compound  symmetry  system  theory  remark  result  observed
Cr<sub>2</sub>SiO<sub>5</sub>  I4<sub>1</sub>/amd  -  HSE06  -  calculated minimum vertical gap between the valence and conduction bands 4.91 eV  -
CuNiO2  C2/m  -  r²SCAN+U  -  magnetization M 0.00 μB/atom  -
CuGaSeS  I212121  temperature: 300, mass of: Cu, mass: 107.9  Boltzmann equation in r²SCAN, with Cu's mass set to 107.9  -  off-diagonal share of the phonon thermal conductivity at 300 K from r2SCAN Boltzmann transport with one atomic species assigned a different mass 2.16 %; four-phonon contribution to the total scattering rate of heat-carrying phonons at 300 K with one element's mass modified (BTE, r2SCAN) 11.5 %; phonon mean free path at 50% cumulative lattice thermal conductivity at 300 K (BTE, r2SCAN, one element's mass changed) 157.1 nm; lattice thermal conductivity along the a axis at 300 K from the Boltzmann transport equation in r2SCAN with the atomic mass of one element changed 4.51 W/(m K); b-axis lattice thermal conductivity at 300 K (BTE, r2SCAN) with the atomic mass of one element changed 4.64 W/(m K); lattice thermal conductivity along the c axis at 300 K (BTE, r2SCAN, one element's mass modified) 4.72 W/(m K)  -
Dy<sub>3</sub>Cu<sub>3</sub>Sb<sub>4</sub>  I-43d  -  HSE06  -  lattice thermal conductivity along the a axis at 300 K from the Boltzmann transport equation with HSE06 2.12 W/(m K); κ<sub>ph</sub>,b (300 K, HSE06 BTE) 2.12 W/(m K); HSE06 lattice thermal conductivity κ<sub>lat</sub> in the c direction at 300 K from the phonon Boltzmann equation 2.12 W/(m K); thermal-conductivity-weighted median phonon mean free path at 300 K from HSE06 BTE calculations 36.7 nm; directionally averaged lattice thermal conductivity κ<sub>L</sub> of the isotopically pure crystal at 300 K from the HSE06 phonon BTE 2.13 W/(m K); four-phonon scattering rate normalized to the total rate for heat-carrying phonons at 300 K (BTE at the HSE06 level) 4.2 %  -
lutetium hafnate  C2/m  -  r2SCAN  -  atomic volume 15.6 Å3/atom  -
CaGeF<sub>6</sub>  R-3  -  r2SCAN  -  E<sub>form</sub> -3.30 eV per atom  -
Cu2BeGeS4  I-42m  -  r²SCANh  -  calculated minimum vertical gap between the valence and conduction bands 1.54 eV; calculated band-gap energy (incl. SOC) 1.43 eV; density 4.08 g/cm3; energy above the lowest-energy combination of other phases 17 meV/atom  -
Ti5Os  C2/m  -  r2SCAN  -  E<sub>form</sub> -0.29 eV per atom  -
La5SbTe3I  I4mm  -  r²SCAN+rVV10  -  E<sub>form</sub> -1.66 eV per atom  -
ScNiCu  Pnma  (001) surface, no spin  r2SCAN  -  surface formation energy 1.78 J/m2  -
AlGeO<sub>3</sub>  P-31m  -  r2SCAN  -  G 66 GPa; Young's modulus E 171 GPa  -
Mg<sub>2</sub>OS  Pmmn  -  HSE06  -  magnetization M 0.00 μB/atom  -
NiInSb  F-43m  -  r²SCAN+rVV10, for the best-conducting or the mean polarisation  above a zero of ε1 at 0.83 eV that is too damped to count  E<sub>pl</sub> of the lowest plasmon mode (best-conducting or average polarization) 14.43 eV  -
CuNi<sub>3</sub>O<sub>6</sub>  Cmmm  (130) surface  r2SCAN  -  surface formation energy 1.70 J/m2  -
tetragonal strontium magnesium tungstate  -  -  HSE06  -  calculated minimum vertical gap between the valence and conduction bands 4.58 eV; density 6.45 g/cm3; energy above the lowest-energy combination of other phases -46 meV/atom  optical gap 3.6 eV (at room temperature, from the onset of optical absorption)
BaCaAlF7  P2/c  -  r2SCAN  -  κ<sub>L</sub> along a at 300 K (BTE, r2SCAN) 1.62 W/(m K); b-axis κ<sub>l</sub> at T = 300 K obtained by solving the BTE with the r²SCAN functional 1.51 W/(m K); r2SCAN BTE lattice thermal conductivity along c at 300 K 1.40 W/(m K); Λ<sub>50</sub> at 300 K (phonon BTE, r2SCAN) 13.5 nm; κ<sub>L</sub> (avg., isotopically pure, 300 K, r2SCAN-BTE) 1.50 W/(m K); fractional four-phonon contribution to the inverse lifetime of heat-carrying phonons at 300 K from Boltzmann transport theory at the r2SCAN level 11.0 %  -
CaMnFeSi<sub>2</sub>  I-4m2  -  r2SCAN  -  magnetization M 0.00 μB/atom  -
MgAl<sub>2</sub>SiN<sub>4</sub>  Pmn2<sub>1</sub>  -  HSE06  -  magnetization M 0.00 μB/atom  -
CuAuS  Cmcm  -  perturbation theory (r²SCAN)  -  electronic contribution to the dielectric constant as entered in AMSET 10.0  -
Cs<sub>2</sub>In<sub>7</sub>Sb  P-4m2  (112) surface  r²SCAN+rVV10  -  WF 3.18 eV  -
scandium monotelluride  P6<sub>3</sub>/mmc  -  r²SCAN+rVV10  -  smallest unscreened plasma frequency for any polarisation direction 1.77 eV; free-carrier plasma frequency along the direction where it is highest 2.56 eV; plasma frequency along the a axis 2.56 eV; plasma frequency along the b axis 2.56 eV; ω<sub>p</sub> (E ∥ c) 1.77 eV; root-mean-square Fermi speed ⟨v_F²⟩^(1/2) 2.94 10⁵ m/s  -
CdSiP2  I-42d  carriers: holes, per-atom: 0.1  r2SCAN  -  r2SCAN superconducting transition temperature at a doping of 0.1 holes per atom 1.5 K; superconducting T<sub>c</sub> from an anisotropic r2SCAN calculation at a hole concentration of 0.1 per atom 1.9 K; EPC constant λ at a p-type doping level of 0.1 holes/atom (r2SCAN) 0.46; logarithmic average phonon frequency ω<sub>log</sub> at 0.1 holes per atom in r2SCAN 18.4 meV  -
Cd3ZnO4  Cmmm  -  r2SCAN  -  atomic volume 12.3 Å3/atom  -
double perovskite NiMnSc<sub>2</sub>O<sub>6</sub>  -  (111) surface  r2SCAN  -  surface formation energy 1.45 J/m2  -
Y<sub>2</sub>AuSn  Amm2  -  r2SCAN  -  atomic volume 26.0 Å3/atom  -
NaLa<sub>5</sub>Mg<sub>4</sub>W<sub>4</sub>O<sub>24</sub>  Cm  -  r²SCAN+rVV10  -  density 6.71 g/cm3; energy above the lowest-energy combination of other phases 8 meV/atom; cohesion energy 6.55 eV per atom  -
TiAl<sub>3</sub>C<sub>3</sub>  P6<sub>3</sub>/mmc  -  r2SCAN  -  atomic volume 10.9 Å3/atom  -
NaSn<sub>4</sub>Se<sub>8</sub>  R-3m  -  r²SCAN+rVV10  -  E<sub>form</sub> -0.54 eV per atom  -
ZnSiAsP  I2<sub>1</sub>2<sub>1</sub>2<sub>1</sub>  -  G₀W₀@r²SCAN  -  G0W0 Fermi surface complexity factor for electrons 2.2; G₀W₀ conduction-band effective mass in the light-mass direction 0.26 mₑ; largest principal electron effective mass (G₀W₀) 1.15 mₑ; assured G₀W₀ conduction-band complexity factor 1.5; assured G0W0 electron DOS effective mass 0.50 mₑ  -
Al5As3S3  Pmm2  -  HSEsol  -  atomic volume 22.5 Å3/atom  -
Sc<sub>5</sub>O<sub>7</sub>  C2/m  (31-1) surface  PBEsol  -  WF 1.63 eV  -
Li2SnGeS4  Cm  -  r2SCAN  -  atomic volume 21.7 Å3/atom  -